- CoCr5S8 [P-1]: DFT-r2SCAN theoretical E<sub>g</sub> (direct) 0.30 eV
- LaKO<sub>2</sub> [R-3m]: r²SCAN+rVV10 B<sub>0</sub> 74 GPa
- SeAtI [Cm]: r²SCAN+rVV10 magnetic moment 0.00 Bohr magnetons per atom
- MnCuSI [Cc]: a study of an altermagnet's splitting in HSE06 (with r²SCAN's k-mesh correction) (remark: from a coarse k-mesh) average altermagnetic spin splitting (HSE06) 0.061 eV
- Mn<sub>2</sub>K<sub>2</sub>OS<sub>2</sub> [I4/mmm]: r²SCAN+rVV10 maximum local moment m<sub>max</sub> 3.99 μ_B, net magnetization 0.00 T, ferromagnetic stabilization energy relative to the lowest competing magnetic order -125 meV per magnetic atom
- Fe<sub>5</sub>Cu<sub>2</sub>S<sub>8</sub> [P-4m2]: DFT-r2SCAN ρ 3.60 g/cc, crystal binding energy relative to isolated atoms 4.12 eV per atom
- Ni<sub>2</sub>CaSi<sub>3</sub> [P4mm]: DFT-r2SCAN ρ 4.51 g/cc, crystal binding energy relative to isolated atoms 4.78 eV per atom, DOS at the Fermi level 0.37 per eV per atom
- cubic HfRb<sub>2</sub>I<sub>6</sub>: DFT-HSE06 theoretical E<sub>g</sub> (direct) 2.96 eV
- triclinic Na₃MgNbO₅ [P1̄, no. 2]: DFT-r2SCAN formation energy from the elements -2.46 eV per atom
- Nb<sub>2</sub>TaB<sub>2</sub> [P4/mbm]: DFT-PBE magnetic moment 0.00 Bohr magnetons per atom
- NaF<sub>2</sub> [P2<sub>1</sub>/m]: r²SCAN+rVV10 formation energy from the elements -2.00 eV per atom
- NbO<sub>2</sub> [Immm]: r²SCAN+D4 formation energy from the elements -2.79 eV per atom; vs observed: NbO2 (I41/a): formation enthalpy -796 kJ/mol, or -2.75 eV/atom (298 K, thermochemical tables)
- Bi<sub>2</sub>YLi<sub>3</sub> [I-42d]: DFT-r2SCAN formation energy from the elements -0.71 eV per atom
- Ni<sub>2</sub>CaB [P6<sub>2</sub>22]: DFT-PBE ρ 5.15 g/cc, formation energy ΔE<sub>cp</sub> relative to the most competing phases 80 meV atom⁻¹, crystal binding energy relative to isolated atoms 4.68 eV per atom, DOS at the Fermi level 0.56 per eV per atom
- wurtzite ZnTe [P6<sub>3</sub>mc]: DFT-r2SCAN theoretical E<sub>gap</sub> 1.83 eV; vs observed: ZnTe (P63mc): band gap 2.3 eV (nanostructure, micro-photoluminescence of single nanowires at room temperature)
- α-AlRbF<sub>4</sub> [P4/mbm]: DFT-HSE06 theoretical E<sub>gap</sub> 9.36 eV
- NaPS<sub>3</sub> [C222<sub>1</sub>]: GW (G0W0@r²SCAN) theoretical E<sub>gap</sub> 4.53 eV
- OsSc<sub>3</sub> [Pm-3n]: DFT-r2SCAN formation energy from the elements -0.01 eV per atom
- NdPtGe [I41md]: DFT-PBE (remark: 4f moments left out) magnetic moment 0.00 Bohr magnetons per atom
- LiSrNbO4 [I-4]: DFT-PBE ρ 3.95 g/cc, formation energy ΔE<sub>cp</sub> relative to the most competing phases 31 meV atom⁻¹, crystal binding energy relative to isolated atoms 5.95 eV per atom
- MnNbH [P4/nmm]: DFT-r2SCAN maximum local moment m<sub>max</sub> 3.73 μ_B, net magnetization 0.00 T, abs(P(E<sub>F</sub>)) 0.0 %, ferromagnetic stabilization energy relative to the lowest competing magnetic order -56 meV per magnetic atom
- CaSnO<sub>4</sub>H<sub>2</sub> [P2<sub>1</sub>/c]: r²SCAN+rVV10 magnetic moment 0.00 Bohr magnetons per atom
- ThAl<sub>2</sub>CaO<sub>6</sub> [R32]: DFT-HSE06 theoretical E<sub>g</sub> (direct) 6.68 eV
- Pb<sub>2</sub>AuCoTh<sub>2</sub> [I-42d]: DFT-r2SCAN ρ 12.06 g/cc, crystal binding energy relative to isolated atoms 4.77 eV per atom
- WSnBa<sub>2</sub>O<sub>6</sub> [R3]: DFT-r2SCAN theoretical E<sub>gap</sub> 1.90 eV
- CoK<sub>2</sub>H<sub>6</sub> [I4/mmm]: DFT-r2SCAN (remark: the magnetic order is undecided) magnetic moment 0.00 Bohr magnetons per atom
- rock-salt SrS [Fm-3m]: DFT-HSE06 magnetic moment 0.00 Bohr magnetons per atom
- Mg<sub>3</sub>BN<sub>3</sub> [P4/mmm]: r²SCANh formation energy from the elements -0.99 eV per atom
- NbFeLi<sub>3</sub>O<sub>5</sub> [Cm]: r²SCAN+U ρ 4.34 g/cc, formation energy ΔE<sub>cp</sub> relative to the most competing phases 28 meV atom⁻¹
- Hg<sub>2</sub>SO<sub>4</sub> [P2/c]: r²SCAN+rVV10 rigidity modulus 16 GPa, tensile modulus 44 GPa
- ScMnO<sub>4</sub> [I4<sub>1</sub>/amd]: r²SCAN+U formation energy from the elements -2.39 eV per atom
- Cu<sub>2</sub>NiC<sub>3</sub>N<sub>3</sub> [Cmc2<sub>1</sub>]: DFT-r2SCAN formation energy from the elements 0.43 eV per atom